Calculations on a pyrite-type palladium diarsenide(001) slab (6.0 Å thick layer) with LDA yield a surface energy of 1.01 J/m2.
With HSE06@PBE, we obtain for a free-standing 2D crystal of antimony(III) selenide (Sb2Se3) (No. 62) (N = 3 layers) a theoretical band-gap energy of 1.23 eV. Experiment gives bulk Sb2Se3 (Pnma) a band gap of 1.2 eV (300 K).
With PBEsol, we obtain for an ordered Hf0.5Ti0.5O2(010) slab (No. 11) (3.6 Å thick layer) an E_vac − E_CBM of 4.06 eV.
Calculations on CdSnO3 (C2/m) with PBE yield a theoretical widest DOS gap near the Fermi level E_F of 0.784 eV and a theoretical energy separation between the highest filled and lowest empty states of 0.784 eV. In the lab, CdSnO3 (Pnma) shows a band gap of 3.0 eV (powder).
Calculations on the (010) surface of Cd3Zn2S5 (Cm) (6.0 Å film) with PBEsol (remark: doubtful: it includes the strain energy of another functional's geometry) yield a surface energy of 0.56 J/m2.
Calculations on a slab cut parallel to the (100) plane of hafnium dioxide (HfO2) (~8 Å thick, outermost O replaced by S) with optB88-vdW yield a VBM depth below vacuum of 6.81 eV.
Calculations on neutral N at an interstitial site (N_{i}) in ordered Ta0.5Nb0.5C (No. 123) (relative to the pure elements, supercell of 32 atoms) with LDA yield a defect formation enthalpy ΔH_f of 3.41 eV.
Calculations on a neutral missing Al atom (VAl) (site 5 of 5) in intermetallic NbMoAl10 (No. 149) (calculated in a cell of 36 atoms) with PBEsol yield a density of states within about 0.4 eV of the Fermi energy of 0.514 states/eV per atom.
Calculations on a neutral Si vacancy (site 2 of 2) in GeSi3O8 (C2) (24-atom cell) with PBEsol yield a theoretical widest DOS gap near the Fermi level E_F of 2.665 eV and a theoretical energy separation between the highest filled and lowest empty states of 1.049 eV.
With PBE, we obtain for GaAl2AsSb2 (No. 156) a ΔE_f of -0.24 eV atom⁻¹.
Calculations on a neutral N vacancy (next to 2 Ge and 1 Si) in Ge5SiN8 (I-4) (28-atom cell) with PBEsol yield a mean outward relaxation of the nearest neighbours around the defect of -0.060 Å and a maximum host-atom displacement of 0.190 Å.
Calculations on the (010) surface of titanium tantalum niobium oxide (TiTa2NbO8) (No. 44) (10.3 Å thick layer) with HSE03 yield a theoretical band-gap energy of 0.00 eV.
With r2SCAN, we obtain for a HfTiCSi(100) slab (No. 31) (6.1 Å thick layer) a workfunction of 3.20 eV.
Calculations on the (110) surface of caesium hexafluorosilicate (Cs2SiF6) (No. 225) (12.5 Å thick layer) with vdW-DF2 yield a theoretical band-gap energy of 6.63 eV.
Calculations on In substituting for Mo in 2H-MoSe2 (P63/mmc) (25% In) with r2SCAN+D3(BJ) yield a cell length a of 3.379 Å, a cell length c of 13.07 Å, an average of the 6 shortest interatomic distances from the doping site of 2.691 Å and a lattice volume change on a per-atom basis of 5.194 %.
With r2SCAN, we obtain for a K-on-Ba substitution (KBa) in ThCr2Si2-type BaPd2As2 (1 out of 5) a density of states within about 0.4 eV of the Fermi energy of 0.485 states/eV per atom.
With PBEsol, we obtain for BiSbSeTe2 (No. 8) a ΔE_f of -0.21 eV atom⁻¹.
With LDA, we obtain for a hcp copper(0001) slab (16.5 Å thick layer) (remark: doubtful: it includes the strain energy of another functional's geometry) a surface energy of 1.96 J/m2. In experiments on Cu (Fm-3m), the mean surface energy is 1.67 J/m² (near melting point).
Calculations on the (11-20) surface of Pb5S3SeTe (R3m) (8.6 Å film) with r2SCAN yield a VBM depth below vacuum of 4.81 eV.
Calculations on intermetallic Ni3CuAl4 (No. 65) with PBE yield a density of states within about 0.4 eV of the Fermi energy of 0.317 states/eV per atom.
With MS2, we obtain for a neutral N vacancy (site 2 of 2) in TaNbN (Cm) (27-atom cell, from the pure elements) (remark: doubtful: it includes the strain energy of another functional's geometry) a defect formation enthalpy ΔH_f of 3.55 eV.
Calculations on titanium tantalum carbide (TiTaC2) (No. 166) with PET-OMAD-S (machine-learned potential) yield a V/N of 10.4 Å³ per atom.
Calculations on a neutral C interstitial in IrAl (P3m1) (under -3% of biaxial strain in the (0001) plane, 32-atom cell) with LDA yield a density of states within about 0.4 eV of the Fermi energy of 0.466 states/eV per atom.
Calculations on C substituting for N (site 3 of 4) in Sc4In3N7 (C2/m) (1 in 14) with r2SCAN yield an energy of substitution of 3.83 eV.